First-principles data

WMoN₂ (tungsten molybdenum nitride) (Pmma) by DFT (PBE) => electronic density of states near the Fermi level (within about 0.2 eV) 0.439 states/eV per atom
TiCoAgAl intermetallic (P4mm), -1.2% biaxial strain in the (001) plane by DFT (PBEsol) => electronic density of states near the Fermi level (within about 0.2 eV) 0.882 states/eV per atom, energy difference ΔE with respect to the unstrained lattice 1.421 meV atom⁻¹, mean biaxial stress (tension positive) -1.357 GPa
MoNbSSe₃ (P3m1), +2% uniaxial strain along [1-100] by DFT (LDA) => electronic density of states near the Fermi level (within about 0.2 eV) 0.473 states/eV per atom
CrAu₄ intermetallic (I4/m), -1% uniaxial strain along [100] by DFT (PBE) => electronic density of states near the Fermi level (within about 0.2 eV) 0.493 states/eV per atom, spin polarisation of the electronic states near the Fermi level 27.92 %, maximum spin magnetic moment on a single atom 3.561 μB, energy difference ΔE with respect to the unstrained lattice 0.388 meV atom⁻¹, uniaxial normal stress (compression negative) -0.667 GPa; vs measured: unstrained CrAu4 (Au4X structure, I4/m): ordered moment = 3.2 μB (for Cr, literature magnetic measurement)